Q: What does GGA-PBEsol give for the (110) facet of orthorhombic Al3Sb2P (#36) (12.5 Å film)?
A: The surface energy is 0.7 J/m².

Q: What does non-SCC DFTB (tight binding) give for the (010) facet of monoclinic CSi2N4 (#11) (6.9 Å film) (remark: doubtful: the cell isn't fully relaxed)?
A: The surface energy is 0.8 J/m².

Q: What does PET-OMat-S (machine-learned potential) give for the (010) surface of Ga3Sb2P (Imm2) (18.7 Å film)?
A: The surface energy is 0.4 J/m².

Q: What does DFT-LDA give for the (001) facet of rutile-type RuO2 (6.2 Å film) (remark: doubtful: it includes the strain energy of another functional's geometry)?
A: The surface energy is 2.2 J/m².

Task: estimate the LAK result for the (010) surface of CsHClF (Ima2) (6.9 Å film) (remark: doubtful: it includes the strain energy of another functional's geometry).
Answer: surface energy 0.2 J/m²

Measurements on CdO (Fm-3m) find a mean surface energy of 0.5 J/m² (rough surface enthalpy from heat of dissolution of powder, heat of solution calorimetry).
Task: estimate the GGA-PBEsol result for the (001) facet of rock-salt CdO (7.1 Å film).
Answer: surface energy 0.7 J/m²

Q: What does GGA-PBE give for the (11-20) facet of CuPt-ordered InGaSb2 (9.1 Å film)?
A: The surface energy is 0.4 J/m².

In experiments on Mo (Im-3m), the mean surface energy is 3 J/m².
Task: estimate the GGA-PBEsol result for the (001) surface of Mo (Im-3m) (7.8 Å film).
Answer: surface energy 3.7 J/m²

Q: What does MACE-MPA-0 (machine-learned potential) give for the (100) facet of orthorhombic Ga5P2As3 (#44) (7.9 Å film)?
A: The surface energy is 0.6 J/m².

Task: estimate the rigid-ion Morse (force field) result for the (010) facet of monoclinic MgZn3O4 (#8) (8.1 Å film).
Answer: surface energy 1.3 J/m²

Q: What does PET-OMat-S+D3(BJ) (machine-learned potential) give for the (010) facet of monoclinic GeSi2N4 (#11) (7.5 Å film)?
A: The surface energy is 2.8 J/m².

Task: estimate the MEAM (force field) result for the (001) facet of monoclinic MnFe6 (#12) (21.6 Å film).
Answer: surface energy 2.4 J/m²

Q: What does GGA-PBE give for the (001) facet of tetragonal ZrTi4N5 (#87) (8.7 Å film)?
A: The surface energy is 1.2 J/m².

Task: estimate the GGA-PBE result for the (110) facet of tetragonal Mg3ZnO4 (#123) (10.6 Å film) (remark: doubtful: it includes the strain energy of another functional's geometry).
Answer: surface energy 0.9 J/m²

Q: What does PW91 give for the (111) facet of cubic Au3Li (#221) (4.6 Å film) (remark: doubtful: it includes the strain energy of another functional's geometry)?
A: The surface energy is 0.6 J/m².

Q: What does DFT-LDA give for the (110) facet of cubic NiSi2 (#225) (9.6 Å film) (remark: doubtful: it includes the strain energy of another functional's geometry)?
A: The surface energy is 1.6 J/m².

Q: What does GGA-PBE give for the (11-20) facet of rhombohedral Si3C (#160) (6.8 Å film)?
A: The surface energy is 0.9 J/m².

Task: estimate the GGA-PBE result for the (001) facet of alpha-cristobalite-like CO2 (4.2 Å film) (remark: doubtful: it includes the strain energy of another functional's geometry).
Answer: surface energy -0.4 J/m²

Q: What does r²SCAN+D3(BJ) give for the (110) surface of InN (F-43m) (10.6 Å film) (remark: doubtful: it includes the strain energy of another functional's geometry)?
A: The surface energy is 1.7 J/m².

Q: What does PET-OMAD-S (machine-learned potential) give for the (100) facet of orthorhombic Co2NiSi6 (#71) (5.7 Å film)?
A: The surface energy is 1.9 J/m².

Task: estimate the PET-OMat-S (machine-learned potential) result for the (010) facet of monoclinic Al2In2BP5 (#8) (5.8 Å film).
Answer: surface energy 0.7 J/m²

Task: estimate the rigid-ion Morse (force field) result for the (110) facet of tetragonal SiGeO4 (#109) (8.6 Å film).
Answer: surface energy 1.9 J/m²

Q: What does r²SCAN give for the (100) facet of FeB-type HfSi (#62) (10.3 Å film)?
A: The surface energy is 2.6 J/m².

Q: What does GGA-PBE give for the (111) facet of L12 TiPd3 (8.9 Å film) (remark: doubtful: it includes the strain energy of another functional's geometry)?
A: The surface energy is 1.6 J/m².